Task: estimate the LDA result for ordered Mg<sub>0.75</sub>Zn<sub>0.25</sub>O [P4/mmm] (under 10 GPa pressure).
Answer: volume 8.7 Å³/atom

Task: estimate the r²SCAN+rVV10 result for C1 Pb1 Si1 Te1 [R3m] (under 3 GPa pressure).
Answer: volume 24.2 Å³/atom

Task: estimate the GGA-PBEsol result for 39R-silicon carbide (uniaxial [0001] strain of +1.5%).
Answer: volume 10.5 Å³/atom
Experiment gives unstrained SiC (P3m1) a volume of 10.34 Å³/atom (diffraction).

Q: What does GGA-PBE give for Ge1 O6 Si2 [C2] (-1.5% (001) biaxial strain)?
A: The volume is 13.3 Å³/atom.